Simulation summary

Q: What does PET-OMAD-S (machine-learned potential) give for tetragonal Rb₂O₈IBr [I4̄m2]?
A: The mean atomic volume is 19.5 Å^3/atom.

Task: estimate the DFT-PBEsol result for monoclinic Ti₆C₅S [C2/m].
Answer: mean atomic volume 10.7 Å^3/atom

Q: What does DFT-PBEsol give for trigonal Ti₂W₇ [P3̄m1] (+1.2% uniaxial strain along [1-100])?
A: The mean atomic volume is 15.6 Å^3/atom.

Q: What does HSE12 give for orthorhombic Rh₅Al₃ [Cmmm]?
A: The mean atomic volume is 13.3 Å^3/atom.

Task: estimate the r2SCAN+SOC result for MgLa2NiIn [P4/mmm].
Answer: mean atomic volume 28.1 Å^3/atom

Task: estimate the DFT-PBEsol result for layered perovskite LaLiTiO₄ (at 9 GPa).
Answer: mean atomic volume 11.7 Å^3/atom
Experiment gives LaLiTiO4 (P4/nmm) at ambient pressure a volume of 12.28 Å³/atom (diffraction).

Q: What does GFN1-xTB (tight binding) give for monoclinic PtNi₇Si₈ [Cm] (remark: doubtful: it relaxed to a cell whose proportions differ from the given one's by over 8%)?
A: The mean atomic volume is 14.2 Å^3/atom.

Q: What does r2SCAN+D3(BJ) give for monoclinic C₆H₄BClF₃PO₂ [C2/c]?
A: The mean atomic volume is 13.3 Å^3/atom.

Q: What does SevenNet-l3i5 (machine-learned potential) give for cubic Ba₂NbIrO₆ [Fm3̄m]?
A: The mean atomic volume is 13.9 Å^3/atom.

Task: estimate the DFT-PBEsol result for orthorhombic NiCuAl [Imma] (at 6 GPa).
Answer: mean atomic volume 11.8 Å^3/atom

Q: What does optB88-vdW give for tetragonal La₂CoAuC [P4/mmm]?
A: The mean atomic volume is 21.0 Å^3/atom.

Q: What does BEEF-vdW give for trigonal TaSn₃SSe₇ [P3m1] (+0.5% biaxial strain in the (0001) plane)?
A: The mean atomic volume is 27.9 Å^3/atom.

Task: estimate the DFT-PBEsol result for SnPb2O4 [Pmc21].
Answer: mean atomic volume 18.1 Å^3/atom

Task: estimate the DFT-r2SCAN result for orthorhombic PdIn [Pnma].
Answer: mean atomic volume 18.3 Å^3/atom

Q: What does PET-OMat-S (machine-learned potential) give for cubic Mo₂CoNiSi₂ [F4̄3m]?
A: The mean atomic volume is 14.4 Å^3/atom.

Q: What does DFT-PBEsol give for Au2CuPbTe4 [I-42m]?
A: The mean atomic volume is 30.4 Å^3/atom.

Q: What does DFT-PBEsol give for monoclinic MgIn₂Se₂Te₂ [C2] (-2.4% biaxial strain in the (001) plane)?
A: The mean atomic volume is 30.5 Å^3/atom.

Q: What does SOGGA give for Cd4SnO5 [I4]?
A: The mean atomic volume is 13.4 Å^3/atom.

Q: What does DFT-r2SCAN give for monoclinic Ge₆SSe₄Te [Cm] (at 4.5 GPa)?
A: The mean atomic volume is 21.6 Å^3/atom.

Task: estimate the optB86b-vdW result for tetragonal ZrNbN [P4/nmm].
Answer: mean atomic volume 14.4 Å^3/atom

Task: estimate the DFT-r2SCAN result for cubic ReFe₂Si [Fm3̄m].
Answer: mean atomic volume 11.9 Å^3/atom

Task: estimate the DFT-r2SCAN result for Sc9Al3O2 [P-3m1] (-2.4% uniaxial strain along [11-20]).
Answer: mean atomic volume 18.1 Å^3/atom

Q: What does PET-MAD-S 1.6 (machine-learned potential) give for ScZr2Rh4Zn [R-3m]?
A: The mean atomic volume is 16.2 Å^3/atom.

Task: estimate the DFT-r2SCAN result for CaGa4O7 [C2/c] (+1.5% uniaxial strain along [010]).
Answer: mean atomic volume 13.7 Å^3/atom
As measured, unstrained CaGa4O7 (C2/c) has a volume of 13.36 Å³/atom (diffraction).

Q: What does DFT-HSE06 give for tetragonal BeCdSnO₄ [P4̄2c]?
A: The mean atomic volume is 13.5 Å^3/atom.

Task: estimate the DFT-r2SCAN result for monoclinic MnFeB₈ [P2/m].
Answer: mean atomic volume 7.2 Å^3/atom

Task: estimate the GFN1-xTB (tight binding) result for monoclinic WMo₃SSe₇ [Pm] (remark: doubtful: it relaxed to a cell whose proportions differ from the given one's by over 8%).
Answer: mean atomic volume 19.4 Å^3/atom

Task: estimate the DFT-PBEsol result for monoclinic MoSn₃S₆Se₂ [C2/m] (at 2 GPa).
Answer: mean atomic volume 22.2 Å^3/atom

Task: estimate the DFT-PBEsol result for hexagonal Fe₅Si [P6̄2m].
Answer: mean atomic volume 10.2 Å^3/atom

Q: What does DFT-PBEsol give for monoclinic V₄Pd₅Pt₃ [C2] (+1.5% biaxial strain in the (001) plane)?
A: The mean atomic volume is 14.2 Å^3/atom.

Q: What does rev-vdW-DF2 give for ZrSeTe [P21/m] (at 4 GPa)?
A: The mean atomic volume is 25.2 Å^3/atom.

Task: estimate the PET-OMAD-S (machine-learned potential) result for monoclinic Hf₄N₃ [C2/m] (-3% biaxial strain in the (001) plane).
Answer: mean atomic volume 12.5 Å^3/atom